Within r2SCAN, Zn4SeS2Te in I-4 (+1% biaxial strain in the (100) plane) (remark: without LO-TO splitting) is found to have a highest Γ-point phonon frequency of 298 cm^-1.
Within HSE06, Al₄N₃P in #8 ([010]–[100] shear strain: +2.25%) (remark: without LO-TO splitting) is found to have a highest Γ-point phonon frequency of 666 cm^-1.
Within PBEsol, TaTiGe₂Si₂ in #38 (remark: without LO-TO splitting) is found to have a highest Γ-point phonon frequency of 308 cm^-1.
Fe₂AlGe in #225 was studied in SevenNet-0 (machine-learned potential) (remark: without LO-TO splitting), where its highest Γ-point phonon frequency equals 309 cm^-1.
Within PBEsol, PtPbBiO₆ in #149 (remark: without LO-TO splitting) is found to have a highest Γ-point phonon frequency of 554 cm^-1.
Within PET-OMat-S (machine-learned potential), WCo₃Al₂ in #123 (under biaxial strain of +1.5% in the (001) plane, other dimensions fixed) (remark: without LO-TO splitting) is found to have a highest Γ-point phonon frequency of 358 cm^-1.
Within SevenNet-l3i5 (machine-learned potential), IrPtNi₂Si₂ in #99 (remark: without LO-TO splitting) is found to have a highest Γ-point phonon frequency of 453 cm^-1.
Within PBEsol, NbW₄Mo in #12 (ε_[010] = -3%, uniaxial) (remark: without LO-TO splitting) is found to have a highest Γ-point phonon frequency of 271 cm^-1.
VMnFeSn in F-43m was studied in PET-OMat-S (machine-learned potential) (remark: without LO-TO splitting), where its highest Γ-point phonon frequency equals 272 cm^-1.
Cu6GaGe in P-6m2 was studied in PBEsol (remark: without LO-TO splitting), where its highest Γ-point phonon frequency equals 248 cm^-1.
Within PET-OMat-S+D3(BJ) (machine-learned potential), Na₄BaSb₂ in #166 (remark: without LO-TO splitting) is found to have a highest Γ-point phonon frequency of 204 cm^-1.
Within PET-MAD-S 1.6 (machine-learned potential), Sn₅C₄Ge in #119 (remark: without LO-TO splitting) is found to have a highest Γ-point phonon frequency of 609 cm^-1.
Within PBEsol, B3 magnesium selenide (-1.5% isotropic strain within the (110) plane) (remark: without LO-TO splitting) is found to have a highest Γ-point phonon frequency of 278 cm^-1.
BaCd₂Pb₃S₆ in #12 was studied in r2SCAN (remark: without LO-TO splitting), where its highest Γ-point phonon frequency equals 269 cm^-1.
K₃InBr₄ in #139 (+3.6% isotropic strain within the (001) plane) was studied in r2SCAN (remark: without LO-TO splitting), where its highest Γ-point phonon frequency equals 129 cm^-1.
In experiments on Si0.5Ge0.5 (diamond-type random alloy, Fd-3m), the highest zone-centre phonon is 490 cm⁻¹ (film, 300 K, Raman scattering). Within HSE06, zinc-blende SiGe in F-43m (+3.6% uniaxial strain along [001]) (remark: without LO-TO splitting) is found to have a highest Γ-point phonon frequency of 416 cm^-1.
YSc₃C₂Te₂ in #156 was studied in SevenNet-0 (machine-learned potential) (remark: without LO-TO splitting), where its highest Γ-point phonon frequency equals 420 cm^-1.
Fr₂NaInF₆ in #225 was studied in r2SCAN (remark: without LO-TO splitting), where its highest Γ-point phonon frequency equals 464 cm^-1.
Hf2WSe4Te2 in P3m1 was studied in r2SCAN+rVV10 (remark: without LO-TO splitting), where its highest Γ-point phonon frequency equals 236 cm^-1.
Within PET-OMat-S (machine-learned potential), Zr₂PdSb₃ in #115 (under biaxial strain of +3% in the (001) plane, other dimensions fixed) (remark: without LO-TO splitting) is found to have a highest Γ-point phonon frequency of 164 cm^-1.
Within PBEsol, Ga₂NSb in #26 (ε_[100] = +1.2%, uniaxial) (remark: without LO-TO splitting) is found to have a highest Γ-point phonon frequency of 561 cm^-1.
Within PBEsol, Zr₂GeC in #160 (constrained to the Ti₂GeC lattice) (remark: without LO-TO splitting) is found to have a highest Γ-point phonon frequency of 713 cm^-1.
Zr₅Hg in #123 (constrained to the Zr₅Zn lattice) was studied in MACE-MPA-0 (machine-learned potential) (remark: without LO-TO splitting), where its highest Γ-point phonon frequency equals 179 cm^-1.
ZrPd2Ga in Fm-3m was studied in HSE06 (remark: without LO-TO splitting), where its highest Γ-point phonon frequency equals 182 cm^-1.